First-principles data

DFT (r2SCAN) predicts that YHf3Ir2 (Pmc21) has a theoretical bandgap energy of 0.0 eV.

Experiment gives MgTe (F-43m) a band gap of 3.4 eV (zincblende, direct, low temperature). hybrid DFT (HSE06) predicts that MgTe (F-43m) has a theoretical bandgap energy of 3.3 eV.

an optimally tuned hybrid with spin-orbit coupling gives HfSnO4 (Cmmm) a theoretical bandgap energy of 4.9 eV.

hybrid DFT (HSE06) gives SrLa4ON4 (I4/mmm) a theoretical bandgap energy of 0.9 eV.

DD-r2SCANH with spin-orbit coupling predicts that AgMg2InS4 (Pmn2_1) has a theoretical bandgap energy of 3.6 eV.

hybrid DFT (HSE06) predicts that Ba5V3O12F (P63/m) has a theoretical bandgap energy of 5.7 eV.

When SrPd2Bi2 (CaBe2Ge2 type, P4/nmm) is measured, the band gap is 0 eV (a metal, no gap). hybrid DFT (HSE06) gives SrPd2Bi2 (P2_1/m) a theoretical bandgap energy of 0.0 eV.

hybrid DFT (HSE06) gives Ca2HgZnTe4 (I-42m) a theoretical bandgap energy of 1.8 eV.

r2SCAN+rVV10 predicts that SrY2O2 (I4/mmm) has a theoretical bandgap energy of 0.0 eV.

Experimentally, AgIn5Te8 (P-42m) has a band gap of 1.11 eV (optical). G0W0 with spin-orbit coupling gives AgIn5Te8 (P-42m) a theoretical bandgap energy of 1.1 eV.

hybrid DFT (HSE06) predicts that Ba3Dy4O9 (R32) (remark: 4f levels left out) has a theoretical bandgap energy of 4.7 eV.

As measured, LiCu3TiTe4 (P-43m) has a band gap of 1.34 eV (powder, diffuse reflectance). r2SCAN+rVV10 predicts that LiCu3TiTe4 (P-43m) has a theoretical bandgap energy of 1.2 eV.

r2SCAN+U gives Zn15NiW8O32 (P1) a theoretical bandgap energy of 1.0 eV.

r2SCAN0 gives Ba7Sr8MgO16 (C2/m) (spin-unpolarized) a theoretical bandgap energy of 4.9 eV.

PBE0 gives LiBa4CaSi8B4O28 (Cm) a theoretical bandgap energy of 2.6 eV.

As measured, Li2HfTeO6 (R3) has a band gap of 3.98 eV (powder). hybrid DFT (HSE06) predicts that Li2HfTeO6 (R3) has a theoretical bandgap energy of 5.2 eV.

hybrid DFT (HSE06) predicts that LiNiMnO4 (Imma) has a theoretical bandgap energy of 2.1 eV.

DD-r2SCANH with spin-orbit coupling predicts that lead zirconate titanate 50/50 (I4mm) has a theoretical bandgap energy of 3.5 eV.

hybrid DFT (HSE06) predicts that calcite-type scandium orthoborate has a theoretical bandgap energy of 6.3 eV.

In the lab, SrBi2O6 (P-31m) shows an optical gap of 1.93 eV (diffuse reflectance). r2SCAN+rVV10 predicts that SrBi2O6 (P-31m) has a theoretical bandgap energy of 1.8 eV.

evGW0 gives Ge3Te2Se (P-3m1) a theoretical bandgap energy of 0.4 eV.

hybrid DFT (HSE06) gives Ga2VO4 (Imma) a theoretical bandgap energy of 0.5 eV.

hybrid DFT (HSE06) gives TiV2O4 (Fd-3m) a theoretical bandgap energy of 2.2 eV.

hybrid DFT (HSE06) predicts that La16WMo7O48 (Cm) has a theoretical bandgap energy of 5.0 eV.

DFT (r2SCAN) gives Gd6FeSb2 (P-62m) a theoretical bandgap energy of 0.0 eV.

In experiments on CuGaSnSe4 (tetragonal), the band gap is 1.42 eV. hybrid DFT (HSE06) predicts that CuGaSnSe4 (I-4) has a theoretical bandgap energy of 1.6 eV.

DFT (r2SCAN) gives Ti4BN3 (C2/m) a theoretical bandgap energy of 0.0 eV.

Experiment gives NaNbO3 (orthorhombic perovskite, Pbcm) a band gap of 3.45 eV. hybrid DFT (HSE06) predicts that rhombohedral sodium metaniobate (R3c) has a theoretical bandgap energy of 4.3 eV.

DFT (r2SCAN) gives AgBiOTe (P4/nmm) a theoretical bandgap energy of 0.3 eV.

r2SCAN+rVV10 gives CoB12S11O54 (P1) a theoretical bandgap energy of 0.9 eV.

DFT (r2SCAN) gives Sc6Te5S (C2/m) a theoretical bandgap energy of 0.1 eV.

Measurements on BaO (Fm-3m) find a band gap of 4.2 eV (single crystal). HSEsol gives rock-salt baria a theoretical bandgap energy of 3.1 eV.